Simulation summary

- La2Ni3Ge [P-6m2], +1% biaxial strain in the (0001) plane, other dimensions held: HSE06 density of states within about 0.2 eV of the Fermi level 0.437 states/eV per atom, energy relative to the unstrained cell 2.970 meV/atom, mean in-plane stress, positive in tension 2.275 GPa
- Cd2 Se1 Te1 [R3m, No. 160]: LDA volume 30.1 Å³ per atom
- Li1 O6 Sc2 Ta1 [R3, No. 146], (0001)-plane biaxial strain: +2.25%, cell clamped out of plane: MACE-MPA-0 (machine-learned potential) (remark: without LO-TO splitting) highest zone-center phonon frequency 710 cm⁻¹
- Y2ZnIn [P4/mmm], +1.2% uniaxial strain along [001]: HISS theoretical band gap 0.00 eV
- Cd2SnSeS3 [Cm]: r2SCAN volume 27.6 Å³ per atom
- Cu1 O3 Se1 [P-1, No. 2], at 6 GPa: PBEsol+SOC (remark: not the ground state) net magnetic moment 0.20 μB per atom [experiment: Cu1 O3 Se1 (Pnma) at ambient pressure: saturation moment per atom 0.14 μB (powder, magnetometry)]
- Hg3 Se4 Zn1 [Amm2, No. 38]: HISS volume 28.6 Å³ per atom
- Ge5 Si1 Sn2 [Cm, No. 8], +1% (001) biaxial strain: GFN1-xTB (tight binding) (remark: without LO-TO splitting) highest zone-center phonon frequency 338 cm⁻¹